CsH2PO4 (P21): calculated and measured properties

Volume
- calculated, MACE-MPA-0 (machine-learned potential): 15.63 Å³/atom
- calculated, r²SCAN: 14.67 Å³/atom
- calculated, GGA-PBE: 15.51 Å³/atom
- calculated, GGA-PBEsol: 14.43 Å³/atom
- calculated, PBE+D3(BJ): 14.95 Å³/atom
- calculated, r2SCAN+rVV10: 14.08 Å³/atom
- calculated, PET-OMat-S (machine-learned potential): 15.59 Å³/atom
- measured: 14.64 Å³/atom (diffraction)

Highest zone-center phonon (calculated without LO-TO splitting)
- calculated, GGA-PBEsol: 2385 cm⁻¹
- calculated, GGA-PBE: 2737 cm⁻¹
- calculated, r²SCAN: 2949 cm⁻¹
- measured: 2680 cm⁻¹ (80 K, Raman)